Computed values

rhombohedral MgPbS<sub>2</sub> (R3m)
functional: HSE06@PBE
calculated band gap: 1.89 eV

trigonal WNbSe<sub>2</sub>Te<sub>2</sub> (P3m1), +3% (0001) biaxial strain, out-of-plane dimension fixed
functional: rev-vdW-DF2
electronic density of states near the Fermi level (within about 0.2 eV): 0.572 states/eV per atom
energy relative to the unstrained structure: 20.01 meV per atom
average in-plane normal stress (+ tensile, − compressive): 4.453 GPa

AuInSeTe (R3m), +2.4% uniaxial strain along [0001]
functional: DFT (PBE)
atomic volume: 32.9 A^3/atom

tetragonal Sr<sub>2</sub>Cs<sub>2</sub>Cl<sub>3</sub>Br<sub>3</sub> (P-4m2)
functional: PBEsol+D3
average electron effective mass: 0.37 m_0

hexagonal TiSrO<sub>3</sub> (P6<sub>3</sub>/mmc), -1% [1-100] uniaxial strain
functional: DFT (r2SCAN)
average electron effective mass: 0.70 m_0
expt.: TiSrO3 (phase not stated): electron mass = 4.9 m_e (5.3e+20 carriers per cm³, 4.2 K, density-of-states, all ellipsoids, n-type hydrogen-reduced, magnetic susceptibility)

orthorhombic ZnMgO<sub>2</sub> (Pmn2<sub>1</sub>), +2% [010] uniaxial strain
functional: PBE+D3(BJ)
atomic volume: 12.5 A^3/atom

Ba2ZrTiO6 (P4/mmm)
functional: DFT (PBE)
unit-cell edge length a: 4.153 Å
c: 8.235 Å
ρ<sub>calc</sub>: 5.960 g cm⁻³
mean NN distance: 2.200 Å
shortest O–neighbor distance in the first coordination shell: 1.962 Å
maximum distance from O to its first-shell neighbors: 2.155 Å

rhombohedral AlNi (R-3m), initial structure: C2/m
functional: PET-OMAD-S (machine-learned potential)
polycrystalline shear modulus in the Voigt-Reuss-Hill approximation: 60.70 GPa
polycrystalline Young's modulus (Hill): 158.7 GPa
C11: 218.1 GPa
C12: 95.43 GPa
C13: 71.03 GPa
C33: 334.6 GPa
expt.: AlNi (B2, Pm-3m): shear modulus = 71.5 GPa (298 K), Young's modulus = 184 GPa (298 K)

monoclinic SnCSi (Cm)
functional: PET-MAD-S 1.6 (machine-learned potential)
lowest optical phonon frequency at Γ (imaginary shown as negative): 74.93 cm-1

rhombohedral PtMoK<sub>4</sub>F<sub>12</sub> (R-3m)
functional: hybrid DFT (HSE06)
largest atomic spin magnetic moment: 1.109 Bohr magnetons

In2GaAlN4 (Fmm2)
functional: DFT (PBE)
unit-cell edge length a: 6.726 Å
unit-cell edge length b: 13.52 Å
c: 9.463 Å
ρ<sub>calc</sub>: 5.902 g cm⁻³
mean NN distance: 1.986 Å

anatase-type ZrO<sub>2</sub> (I4<sub>1</sub>/amd), +3% [001] uniaxial strain
functional: rigid-ion Morse (force field)
energy relative to the unstrained structure: 7.030 meV per atom
uniaxial stress (tension positive): 5.265 GPa

cubic VCa<sub>3</sub>Se<sub>4</sub> (Pm-3m)
functional: DFT (r2SCAN)
atomic volume: 24.4 A^3/atom

α-Sn<sub>2</sub>P<sub>2</sub>O<sub>7</sub>, biaxial ε<sub>∥</sub> = -1%, (001) plane
functional: DFT (PBEsol)
energy relative to the unstrained structure: 1.190 meV per atom
average in-plane normal stress (+ tensile, − compressive): -0.868 GPa

orthorhombic ZnCdSSe (Pmm2), +3.6% axial strain along [010] at fixed cross-section
functional: DFT (r2SCAN)
calculated band gap: 1.32 eV
expt.: Cd0.5Zn0.5S0.5Se0.5 (wurtzite, P63mc): band gap = 2.43 eV (film, 300 K, optical transmission)

orthorhombic GeSi<sub>3</sub>O<sub>8</sub> (Pmmm)
functional: rigid-ion Morse (force field)
total energy with respect to the Immm-ordered phase: 0.824 meV per atom

tetragonal ZnPb<sub>2</sub>H<sub>6</sub> (I4/mmm)
functional: DFT (PBEsol)
atomic volume: 11.2 A^3/atom

D022 Ni<sub>3</sub>Ta (I4/mmm)
functional: SevenNet-l3i5 (machine-learned potential)
atomic volume: 12.4 A^3/atom
expt.: volume = 12.26 Å³/atom (diffraction)

rhombohedral PbCdSeTe (R3m)
functional: MACE-MPA-0 (machine-learned potential)
bulk modulus B: 38 GPa

monoclinic Cr<sub>2</sub>V<sub>2</sub>O<sub>5</sub>F<sub>7</sub> (C2)
functional: PBE+U
atomic volume: 12.8 A^3/atom

β-SrBr2 (Fm-3m)
functional: GW (G0W0 from PBE)
calculated lowest direct band-gap energy E<sub>dir</sub>: 6.611 eV

monoclinic Pt<sub>4</sub>GeSi<sub>3</sub> (Pm), biaxial ε<sub>∥</sub> = +2.4%, (100) plane
functional: PET-OMat-S (machine-learned potential)
atomic volume: 16.0 A^3/atom

rhombohedral Ti<sub>8</sub>C<sub>5</sub> (R-3m), +1.5% (0001) biaxial strain, out-of-plane dimension fixed
functional: PET-OMAD-S (machine-learned potential)
energy relative to the unstrained structure: 6.503 meV per atom
average in-plane normal stress (+ tensile, − compressive): 5.580 GPa

NaInSnO4 (Pmc21)
functional: DFT (PBE)
atomic volume: 13.1 A^3/atom

orthorhombic Sn<sub>2</sub>HfSr<sub>3</sub>S<sub>9</sub> (Cmmm)
functional: DFT (r2SCAN)
remark: doubtful
electronic density of states near the Fermi level (within about 0.4 eV): 0.184 states/eV per atom

rhombohedral Al<sub>2</sub>BiLaO<sub>6</sub> (R32)
functional: HSE06@PBE
calculated band gap: 3.97 eV

rutile VO<sub>2</sub>, lattice parameters set to TiO<sub>2</sub> values
functional: DFT (PBEsol)
electronic density of states near the Fermi level (within about 0.2 eV): 0.630 states/eV per atom
spin polarisation in the vicinity of the Fermi level: 99.93 %
largest atomic spin magnetic moment: 0.866 Bohr magnetons

monoclinic Mn<sub>2</sub>SeTe (P2/m), +3% [001] uniaxial strain
functional: PBEsol+U
largest atomic spin magnetic moment: 4.555 Bohr magnetons

monoclinic NiPtGeSi (P2<sub>1</sub>)
functional: DFT (PBEsol)
remark: doubtful: it includes the strain energy of another functional's geometry
heat of formation: -0.35 eV per atom

trigonal Ge<sub>5</sub>Si<sub>3</sub> (P3m1), +3.6% [1-100] uniaxial strain
functional: DFT (PBEsol)
remark: without LO-TO splitting
top zone-centre optical mode: 460 cm-1

orthorhombic Ge<sub>2</sub>N<sub>2</sub>O (Cmc2<sub>1</sub>), biaxial ε<sub>∥</sub> = -2%, (010) plane
functional: AM05
hole effective mass (harmonic mean over directions): 1.516 m_0

monoclinic Al<sub>3</sub>Ga<sub>3</sub>As<sub>5</sub>Sb (Cm), biaxial ε<sub>∥</sub> = +2%, (001) plane
functional: DFT (PBE)
remark: doubtful: the gap is so narrow that the bands may be inverted
average electron effective mass: 0.03 m_0